Crystal	Symmetry	Case	expt.	Method	Remark	Result
VNbN2(11-20) surface	P3m1	film 9.3 angstroms in thickness	-	PBE	-	DOS near EF (about ±0.2 eV) 0.754 states/eV per atom
eta-AuSn4	Ccce	(001) surface, 13.0 Å film	-	PBEsol	-	DOS near EF (about ±0.2 eV) 0.551 states/eV per atom
MoGeSi	I4mm	-	-	PW91	-	DOS near EF (about ±0.2 eV) 0.122 states/eV per atom
NiCu5(100) surface	C2/m	film 18.4 angstroms in thickness	-	r²SCAN	-	DOS near EF (about ±0.2 eV) 0.451 states/eV per atom
FeB-type LaSi(001) surface	Pnma	film 11.9 angstroms in thickness	-	PBE+D3	-	DOS near EF (about ±0.2 eV) 0.914 states/eV per atom
B2 MgSc(110) surface	-	film 15.1 angstroms in thickness	-	r2SCAN+rVV10	-	DOS near EF (about ±0.2 eV) 1.290 states/eV per atom
K(110) surface	Im-3m	film 11.2 angstroms in thickness	-	WC	-	DOS near EF (about ±0.2 eV) 0.883 states/eV per atom
Tl	-	thin (0001)-oriented layer, roughly 14 Å in thickness, outermost Tl sites occupied by Cd	-	SCAN	-	DOS near EF (about ±0.2 eV) 0.621 states/eV per atom
hcp La(10-10) surface	-	film 15.9 angstroms in thickness	-	PBE	doubtful: the k-mesh, or the interpolation on it, may be too coarse	DOS near EF (about ±0.2 eV) 1.775 states/eV per atom
CoNiSi2	Pmc21	-	-	PBE	-	DOS near EF (about ±0.2 eV) 0.344 states/eV per atom
MnFeO2(001) surface	I41/amd	film 8.9 angstroms in thickness	-	LDA (VWN)	-	DOS near EF (about ±0.2 eV) 0.682 states/eV per atom; spin polarization near the Fermi level -41.72 %; maximum local spin moment 4.116 μB
Ta2WMo2(010) surface	Fmmm	film 4.6 angstroms in thickness	-	PBEsol	-	DOS near EF (about ±0.2 eV) 1.235 states/eV per atom
TiNbCN	P4/mmm	-	-	PBE	-	DOS near EF (about ±0.2 eV) 0.378 states/eV per atom; Fermi velocity averaged over the Fermi surface 7.229 10⁵ m/s
trigonal Ti2C(11-20) surface	R-3m	film 6.2 angstroms in thickness	-	PBEsol	-	DOS near EF (about ±0.2 eV) 1.212 states/eV per atom
FeCoB2(010) surface	Pmc21	film 3.9 angstroms in thickness	-	PBEsol	-	DOS near EF (about ±0.2 eV) 0.924 states/eV per atom; spin polarization near the Fermi level -79.42 %; maximum local spin moment 2.257 μB
TaMo2(100) surface	Fmmm	film 4.8 angstroms in thickness	-	r²SCAN	-	DOS near EF (about ±0.2 eV) 1.362 states/eV per atom
ordered Ta0.5Nb0.5C(11-20) surface	P-6m2	film 7.3 angstroms in thickness	-	LDA	-	DOS near EF (about ±0.2 eV) 0.517 states/eV per atom
TaSiC2	R3m	-	-	optB88-vdW	-	DOS near EF (about ±0.2 eV) 0.380 states/eV per atom; Fermi velocity averaged over the Fermi surface 3.711 10⁵ m/s
Mn2InB2	Cmmm	-	-	PBEsol	-	DOS near EF (about ±0.2 eV) 0.728 states/eV per atom
WSiC2(11-20) surface	R3m	film 7.8 angstroms in thickness	-	PBE	-	DOS near EF (about ±0.2 eV) 0.417 states/eV per atom
In	I4/mmm	-	-	PBE+rVV10L	-	DOS near EF (about ±0.2 eV) 0.463 states/eV per atom; Fermi velocity averaged over the Fermi surface 14.39 10⁵ m/s
Fe3Co	Cmmm	(010) surface, 4.0 Å film	-	r²SCAN	-	DOS near EF (about ±0.2 eV) 0.725 states/eV per atom; spin polarization near the Fermi level -69.03 %; maximum local spin moment 2.996 μB
TiPt	-	(100) film, about 9 Å thick	-	PBEsol	-	DOS near EF (about ±0.2 eV) 1.229 states/eV per atom
ThCr2Si2-type BaRh2As2(101) surface	I4/mmm	film 7.7 angstroms in thickness	-	rev-vdW-DF2	-	DOS near EF (about ±0.2 eV) 0.326 states/eV per atom
orthorhombic TiNiSi(001) surface	Pnma	film 13.9 angstroms in thickness	-	LDA	-	DOS near EF (about ±0.2 eV) 0.699 states/eV per atom
LiFeP	P4/nmm	-	-	PBE	-	DOS near EF (about ±0.2 eV) 0.513 states/eV per atom
D019 Fe3Ge	P63/mmc	-	ordered moment = 2 μB (hexagonal kagome, Mn3Sn type, for Fe)	PBE	-	DOS near EF (about ±0.2 eV) 0.652 states/eV per atom; spin polarization near the Fermi level -25.68 %; maximum local spin moment 2.070 μB
InGaNSb	P3m1	-	-	PBEsol	-	DOS near EF (about ±0.2 eV) 0.215 states/eV per atom
PdNi(10-10) surface	R-3m	film 6.1 angstroms in thickness	-	LDA	-	DOS near EF (about ±0.2 eV) 1.697 states/eV per atom; spin polarization near the Fermi level -74.76 %; maximum local spin moment 0.869 μB
CrB-type CaSi	-	-	-	PBE	-	DOS near EF (about ±0.2 eV) 0.450 states/eV per atom; Fermi velocity averaged over the Fermi surface 3.736 10⁵ m/s
Li	-	thin (11-20)-oriented layer, roughly 8 Å in thickness, outermost Li sites occupied by Sc	-	PBE	-	DOS near EF (about ±0.2 eV) 1.900 states/eV per atom
CoNi2Si6(100) surface	I4/mmm	film 7.6 angstroms in thickness	-	PBE	-	DOS near EF (about ±0.2 eV) 0.278 states/eV per atom